Simulation summary

Cs2HgSiTe4 (Fddd, orthorhombic) | r²SCAN+rVV10 | energy of formation: -0.69 eV per atom
PtPb (P63/mmc) | r²SCAN | density: 14.95 g/cm³ | energy above competing phases: -58 meV/atom | cohesive energy: 4.53 eV/atom | states at Fermi level: 0.47 per eV per atom
CaY3Te4 (Pm-3m, cubic), wavelength: 555, thickness: 200 | PBEsol, for the best-conducting or the mean polarisation (remark: above a zero of ε1 at 1.81 eV that is too damped to count) | energy of the lowest plasmon for the best-conducting or the mean polarisation: 15.30 eV
CuGaSi2P4(101) (I-4, tetragonal) | r²SCAN (remark: may be polar) | surface energy: 1.15 J/m²
HgAsO2 (P2_1/c, monoclinic) | r²SCAN+rVV10 | energy of formation: -0.94 eV per atom
Li4YMg12Al12 (I-43m) | r²SCAN | volume: 19.5 Å³ per atom
Li5Sr2Mg2O2F9 (P2_1/m, monoclinic) | r²SCAN | net moment: 0.00 μB per atom
NdBiO (I4/mmm, tetragonal) | a learned potential, on a structure that the potential relaxed and DFT didn't | volume by a learned potential, on a structure that it relaxed and DFT didn't: 24.66 Å³ per atom | formation energy by a learned potential, on a structure that it relaxed and DFT didn't: -2.282 eV per atom | energy above rivals by a learned potential, on a structure that it relaxed and DFT didn't: 135 meV per atom
Ba4ZnGaN4(-122) (P-1, triclinic) | r²SCAN+rVV10 | surface energy: 0.57 J/m²
BeGeP2 (I-42d, tetragonal), temperature: 300 | GGA-PBEsol | lattice thermal conductivity along c at 300 K by the Boltzmann equation in PBEsol: 58.09 W/(m K)
Pt4SeS3 (P2, monoclinic) | r²SCAN | density: 11.10 g/cm³ | energy above competing phases: 45 meV/atom | cohesive energy: 4.73 eV/atom
Y2NBr2 (P-3m1, trigonal) | r²SCAN | net moment: 0.00 μB per atom
K2O (P-3m1) | HSE06+D3 | energy of formation: -1.06 eV per atom [experiment: K2O (Fm-3m): formation enthalpy = -363.3 kJ/mol (298 K, Kubaschewski thermochemical tables)]
Y2Sc4Si6O21 (C2, monoclinic) | r²SCAN | net moment: 0.00 μB per atom
CuInTe2 (I-42d, tetragonal), carriers: electrons, per-atom: 0.05 | r²SCAN | superconducting temperature with 0.05 electrons per atom in r2SCAN: 2.4 K | superconducting temperature by anisotropic theory with 0.05 electrons per atom in r2SCAN: 2.7 K | electron-phonon coupling λ with 0.05 electrons per atom in r2SCAN: 0.67 | logarithmic mean energy of the phonons that couple with 0.05 electrons per atom in r2SCAN: 7.2 meV
Sn2Ge (P4_32_12, tetragonal) | HSE | calculated least direct gap: 0.56 eV
Li2CaB3(110) (Cmcm, orthorhombic) | r²SCAN+rVV10 | work function: 2.76 eV
FePdP (P4/nmm, tetragonal) | r²SCAN | energy of formation: -0.39 eV per atom
chalcopyrite ZnGeAs2(102) (I-42d, tetragonal) | r²SCAN | surface energy: 0.74 J/m²
Ag2InBS4 (I-4, tetragonal) | r²SCAN | net moment: 0.00 μB per atom
CoTiTe(311) (F-43m, cubic), no spin | LDA | surface energy: 1.11 J/m²
LN-type ZnTiO3 | r²SCANh | calculated least direct gap: 4.30 eV | density: 5.26 g/cm³ | energy above competing phases: 35 meV/atom [experiment: ZnTiO3 (R-3): band gap = 3.1 eV, density = 5.16 g/cm³]
Hf5Al6C9 (R-3m) | r²SCAN | shear modulus: 172 GPa | Young's modulus: 405 GPa
Li2ZnGa (P-43m, cubic) | r²SCAN | bulk modulus: 46 GPa
Cs2Ag2Cu2TaVTe8 (P2_1, monoclinic), temperature: 300, mass of: Cs, mass: 10.0 | Boltzmann equation in r²SCAN+rVV10, with Cs's mass set to 10 | mean lattice thermal conductivity at 300 K by the Boltzmann equation in r2SCAN, with one element's mass changed: 0.68 W/(m K) | lattice thermal conductivity in its best direction at 300 K by the Boltzmann equation in r2SCAN, with one element's mass changed: 0.97 W/(m K) | lattice thermal conductivity in its worst direction at 300 K by the Boltzmann equation in r2SCAN, with one element's mass changed: 0.31 W/(m K) | ratio of the best direction's lattice thermal conductivity to the worst's at 300 K by the Boltzmann equation in r2SCAN, with one element's mass changed: 3.16 | mean lattice thermal conductivity with one isotope of each element at 300 K by the Boltzmann equation in r2SCAN, with one element's mass changed: 0.68 W/(m K) | mean width of the phonons, as a share of their frequency, at 300 K by the Boltzmann equation in r2SCAN, with one element's mass changed: 2.96 %
CsSnCl3 (I23, cubic) | r²SCAN+rVV10 | energy of formation: -1.70 eV per atom
La3Cu3BiSb3 (C2, monoclinic) | HSE | calculated band gap: 0.52 eV
Cu5Te4 (P4mm, tetragonal) | r²SCAN | volume: 21.3 Å³ per atom
Ge3SiS8 (P1, triclinic) | optB86b-vdW | net moment: 0.00 μB per atom
BeH2 (I-42d, tetragonal), temperature: 300 | Boltzmann equation in the hybrid HSE06 | mean lattice thermal conductivity at 300 K by the Boltzmann equation in HSE06: 17.18 W/(m K) | lattice thermal conductivity in its worst direction at 300 K by the Boltzmann equation in HSE06: 15.01 W/(m K) | ratio of the best direction's lattice thermal conductivity to the worst's at 300 K by the Boltzmann equation in HSE06: 1.22 | mean width of the phonons, as a share of their frequency, at 300 K by the Boltzmann equation in HSE06: 3.60 % | share of the lattice thermal conductivity that is tunnelling between modes at 300 K by the Boltzmann equation in HSE06: 2.97 %
Ti3Cr4C7 (R-3m), (01-12) surface, no spin | GGA-PBEsol | work function: 4.23 eV
Ge2Te3 (P-31m, trigonal) | r²SCAN+rVV10 | shear modulus: 14 GPa | Young's modulus: 36 GPa